Computed values

formula; symmetry; case; experiment; theory; remark; result
gallium(III) phosphide; R-3m; biaxially strained by -1% in the (11-20) plane; unstrained GaP (zincblende, F-43m): static permittivity 11.1 (298 K); PBEsol; doubtful; static dielectric constant 13.6
CuNb; P4/mmm; -; -; PBEsol; -; bulk modulus 182 GPa
VTaO5; P2/m; -; -; PBEsol; -; "shortest distance from V to its first shell of neighbours 1.711 Å; longest distance from V to its first shell of neighbours 2.207 Å"
delafossite CuInO2; R-3m; -0.5% biaxial strain in the (10-10) plane; unstrained CuInO2 (3-layer polytype, R-3m): highest zone-centre phonon 678 cm⁻¹ (powder, Raman); PBEsol; without LO-TO splitting; highest zone-center phonon 664 cm⁻¹
HgTi3; Pm-3m; -; -; PBEsol; -; bulk modulus 129 GPa
V2ScN2Br; P-6m2; uniaxial strain ε = +4.5% along [1-100]; -; WC; -; density of states within about 0.2 eV of the Fermi level 0.759 states/eV per atom
ordered Mg0.5Zn0.5; P-6m2; -; -; PET-OMAD-S (machine-learned potential); -; energy relative to the P63/mmc structure 85.32 meV/atom
VYSe2Te2; P-6m2; -; -; PBE+D3(BJ); not the ground state; volume 25.3 Å³ per atom
HgZnSSe; R3m; uniaxial strain ε = -1% along [11-20]; -; HSE06@PBE; -; calculated band gap 1.20 eV
alpha-quartz silicon dioxide; P3221; -; band gap 8.9 eV (hexagonal, direct); HSE03; -; calculated band gap 7.37 eV
WZrN2; P-6; biaxially strained by -1% in the (0001) plane; -; PBEsol; -; "density of states within about 0.4 eV of the Fermi level 0.156 states/eV per atom; energy relative to the unstrained cell 4.541 meV/atom; mean in-plane stress, positive in tension -6.382 GPa"
Ni3Mn; P4/mmm; -; -; r2SCAN; "not the ground state; doubtful: it includes the strain energy of another functional's geometry"; formation energy -0.04 eV per atom
tantalum(IV) selenide; R-3m; -; TaSe2 (P63/mmc): plasma energy 0.746 eV (single crystal, along c, polarised reflectivity), plasma energy 0.746 eV (along c, from the spectral weight below 2,000 cm⁻¹, by infrared reflectivity, on a single crystal); PBE+D3(BJ); -; "density of states within about 0.2 eV of the Fermi level 0.523 states/eV per atom; mean Fermi velocity 5.318 10⁵ m/s; Drude plasma energy (mean over directions) 4.474 eV; Drude plasma energy (in the basal plane) 5.234 eV; resistivity times mean free path, ρλ (mean over directions) 14.30 10⁻¹⁶ Ω m²; resistivity times mean free path, ρλ (in the basal plane) 10.75 10⁻¹⁶ Ω m²"
zinc(II) oxide; P63/mmc; -; ZnO (P63mc): volume 11.80 Å³/atom (diffraction); LDA; -; volume 12.8 Å³ per atom
MgCu2-type Al2Sc; -; -; -; r2SCAN; -; volume 18.0 Å³ per atom
Y2Sr2CP2; P-6m2; uniaxial strain ε = +3% along [1-100]; -; PBE; -; "density of states within about 0.2 eV of the Fermi level 0.183 states/eV per atom; energy relative to the unstrained cell 4.131 meV/atom; uniaxial stress, positive in tension 1.780 GPa"
BP; -; sheet; -; HSEsol; -; ionization energy 5.45 eV
KNbS3; R3m; -; -; r2SCAN; -; hole mass (harmonic mean over directions) 0.664 m_e
Tl2Sr2NP; Pmmm; -; -; r2SCAN; -; volume 28.1 Å³ per atom
ordered In0.5Ga0.5P; Cm; under an applied pressure of 2 GPa; In0.5Ga0.5P (alloy, F-43m) at ambient pressure: band gap 1.98 eV; HSE06@PBE; -; calculated smallest direct gap 2.053 eV
Ga4N3Sb; Amm2; -; -; GFN1-xTB (tight binding); -; lowest optical phonon at the zone centre (negative if imaginary) 38.97 cm⁻¹
Zn4CdMgO6; P2/m; -; -; MACE-MPA-0 (machine-learned potential); -; volume 10.7 Å³ per atom
Sn2ZrHfO8; I-4; -; -; LDA; -; calculated smallest direct gap 3.128 eV
CdZn3O4; P3m1; -1.5% biaxial strain in the (0001) plane; -; PBE; -; "energy relative to the unstrained cell 3.267 meV/atom; mean in-plane stress, positive in tension -2.630 GPa"
Co10B4CTe; I422; (001) biaxial strain, ε∥ = -3%, ε⊥ = 0; -; PBE; doubtful; energy relative to the unstrained cell 30.65 meV/atom
indium oxide chloride; -; 2D sheet, under an in-plane biaxial strain of -1.2%; -; PBE; -; electron affinity 5.05 eV
ideal β-cristobalite germanium oxide; -; -; GeO2 (P42/mnm): volume 9.23 Å³/atom (diffraction); PBE; -; volume 21.4 Å³ per atom
rocksalt magnesium sulphide; Fm-3m; -; -; MACE-MPA-0 (machine-learned potential); -; "longitudinal speed of sound in a polycrystal 7.293 km/s; transverse speed of sound in a polycrystal 4.322 km/s; elastic Debye temperature 546.5 K"
Ru2LaAs2; I4/mmm; -; -; PET-OMAD-S (machine-learned potential); -; lowest optical phonon at the zone centre (negative if imaginary) 88.84 cm⁻¹
ordered Sc0.5In0.5N; P4/mmm; uniaxial strain ε = -1% along [110]; -; LDA; without LO-TO splitting; highest zone-center phonon 522 cm⁻¹
PdCo; P-6m2; -; -; MACE-MPA-0 (machine-learned potential); -; formation energy 0.10 eV per atom
LaAsO4; I41/amd; at 4 GPa; -; HSE06+D3(BJ)-ATM; -; calculated smallest direct gap 6.251 eV